Simulation summary

Ba2Ag2SeTeF2 (P4mm)
functional: PET-MAD-S 1.6+D3(BJ) (machine-learned potential)
cell volume per atom: 23.3 Å³ per atom

Al3BP3As (Pmm2)
functional: LDA
cell volume per atom: 18.1 Å³ per atom

Al3AsSb2 (P3m1), at 0.5 GPa
functional: HSE06
cell volume per atom: 26.9 Å³ per atom

MgZrPdCu (F-43m)
functional: OFR2
cell volume per atom: 16.5 Å³ per atom

Ca2ZnAuN (P4/mmm)
functional: HSE06
cell volume per atom: 19.3 Å³ per atom

HfTi2Fe2OsAl6 (Cm)
functional: HISS
cell volume per atom: 13.8 Å³ per atom

Sn3Ge2CPb2 (R3m)
functional: r²SCAN
cell volume per atom: 29.0 Å³ per atom

BiInSe3 (R3m), at 3 GPa
functional: r²SCAN+D3(BJ)
cell volume per atom: 25.3 Å³ per atom

HfTiMnRh (P4mm)
functional: LDA
cell volume per atom: 14.3 Å³ per atom

Mg5ZnSe (P4/mmm)
functional: r²SCAN
cell volume per atom: 21.9 Å³ per atom

ZrV4W (F-43m), at 9 GPa
functional: SevenNet-l3i5 (machine-learned potential)
cell volume per atom: 14.8 Å³ per atom

Sc3GaN (Pm-3m)
functional: PBEsol
cell volume per atom: 16.3 Å³ per atom

Cu3N (Pm-3m), +2.25% biaxial strain in the (001) plane
functional: PET-OMat-S (machine-learned potential)
cell volume per atom: 14.3 Å³ per atom
measured: unstrained Cu3N (Pm-3m): volume = 13.87 Å³/atom (diffraction)

La2CN2O2 (P-3m1)
functional: r²SCAN
cell volume per atom: 16.6 Å³ per atom

Mg2Pd2Sn (Immm)
functional: BEEF-vdW
cell volume per atom: 19.5 Å³ per atom

Sc2InAlN4 (Pm)
functional: r²SCAN
cell volume per atom: 13.5 Å³ per atom

CsPSSe2 (Immm), -0.8% uniaxial strain along [100]
functional: r²SCAN
cell volume per atom: 33.9 Å³ per atom

Na4Ag2Br3Cl3 (Amm2)
functional: AM05
cell volume per atom: 24.1 Å³ per atom

Ge5C (Imm2)
functional: r²SCAN-L
cell volume per atom: 19.0 Å³ per atom

FrPbF3 (R3c)
functional: B3LYP+SOC
cell volume per atom: 24.2 Å³ per atom

CaGaAsO (P63mc)
functional: LDA
cell volume per atom: 18.1 Å³ per atom

LaAgSi (I-4m2)
functional: vdW-DF2
cell volume per atom: 25.9 Å³ per atom

TiCoAgCu (P4mm), at 4 GPa
functional: PBEsol
cell volume per atom: 13.1 Å³ per atom

ordered Sn0.25Ge0.75Se (Pm)
functional: LDA
cell volume per atom: 22.7 Å³ per atom